In3Bi (Fm-3m) | PET-MAD-S 1.6 (machine-learned potential) | volume: 28 Å³/atom
MnCoNi6 (P4/mmm), -1.6% biaxial strain in the (001) plane | optB88-vdW | net magnetic moment: 1.1 μB/atom
Cu₃Zn₂Al₅ (Cm), -1.2% uniaxial strain along [001] | LDA | volume: 14 Å³/atom
ZnInGaTe₄ (C2), +1.5% biaxial strain in the (001) plane | HSE06@PBE | calculated smallest direct gap: 1.485 eV
In₄SeS₃ (P3m1) | revPBE+D3(BJ) | formation energy: -0.6 eV/atom
ilmenite-type magnesium metasilicate, +2% uniaxial strain along [0001], other dimensions held | HSE06@PBE | calculated smallest direct gap: 7.881 eV; vs measured: unstrained MgSiO3 (enstatite, Pbca): band gap = 8.8 eV (300 K, normal-incidence specular reflectance)
tetragonal scheelite NaO₄I, at 6 GPa | GGA-PBE | change in volume: -14.01 %
RuPdSi₄ (R3̄m), -1% biaxial strain in the (0001) plane | MACE-MPA-0 (machine-learned potential) (remark: doubtful: it relaxed to a cell whose proportions differ from the given one's by over 8%) | volume: 16 Å³/atom
ScInN₂ (R3̄m) | GGA-PBE | hole mass (harmonic mean over directions): 0.412 m_e | shear modulus (Hill average): 98.11 GPa | Young's modulus (Hill average): 248.2 GPa | elastic constant C11: 351.3 GPa | elastic constant C12: 102.0 GPa
Ni₇AuIn₄ (P2/m) | GGA-PBEsol | volume: 14 Å³/atom
Sc2InAlO6 (P-6m2), at 16 GPa | LDA | mean electron effective mass: 0.63 m_e
Pt2SSe2Te (Pm), -3.6% biaxial strain in the (100) plane | PBE+D3(BJ) | longest distance from Pt to its first shell of neighbours: 2.654 Å | strain normal to the (100) plane: 6.226 %
ScCu2InO4 (C2/m), -0.75% uniaxial strain along [001] | GGA-PBEsol | mean electron effective mass: 0.50 m_e
VSbO₅ (Amm2), +6.75% shear strain between [001] and [010] | GW (G₀W₀@PBE) | calculated band gap: 2.0 eV
nickel (Fm3̄m) | revTPSS | density of states within about 0.2 eV of the Fermi level: 1.461 states/eV per atom | mean Fermi velocity: 3.123 10⁵ m/s | spin polarisation near the Fermi level: -77.64 % | largest spin moment on one atom: 0.678 μB; vs measured: ordered moment = 0.6 μB (for Ni, reduced to saturation at 0 K)
BaHgPbSe₃ (P6̄), at 2 GPa | HSE06+D3(BJ) | calculated band gap: 0.0 eV
GeSiS₂Se₂ (C2), C2 order with 50% unlike pairs | LDA | formation energy: -0.4 eV/atom
Mg2SnSiN4 (I-4), +1% biaxial strain in the (001) plane | PBE+D3 | calculated band gap: 2.2 eV
InGaSSe (P3m1), +3% biaxial strain in the (0001) plane, other dimensions held | PBE+D3(BJ) | mean electron effective mass: 0.10 m_e
L12 tantalum trialuminide, on the lattice of TaIr3 | GGA-PBE | density of states within about 0.2 eV of the Fermi level: 0.514 states/eV per atom | mean Fermi velocity: 5.873 10⁵ m/s
Sb₂GaP₂As (Cm) | AM05 | volume: 28 Å³/atom
SrSe (Fm-3m), +2.4% shear strain between [001] and [110] | LDA | mean distance to the nearest neighbour: 3.067 Å | shortest distance from Sr to its first shell of neighbours: 3.067 Å | longest distance from Sr to its first shell of neighbours: 3.068 Å
elemental tin (R3̄m) | GGA-PBE | density of states within about 0.2 eV of the Fermi level: 0.552 states/eV per atom
cubic YOF (F-43m) | GGA-PBEsol | volume: 13 Å³/atom; vs measured: YOF (R-3m): volume = 13.10 Å³/atom (diffraction)